Simulation summary

When ThNF (space group R-3m) (+1.5% biaxial strain in the (0001) plane) is calculated with HSE06 hybrid DFT, the computed E_gap is 3.29 eV. When unstrained ThNF (R-3m) is measured, the band gap is 3.0 eV (approximate experimental value).
We ran r2SCAN0 on CsNdS2 (space group R-3m) and found that its V/N is 31.1 Å³ per atom.
We ran DFT-LDA on Ca2OsO6 (space group P-3) and found that its V/N is 11.1 Å³ per atom.
When MgCd2HgSe4 (space group Amm2) is calculated with DFT-LDA, the V/N is 27.3 Å³ per atom.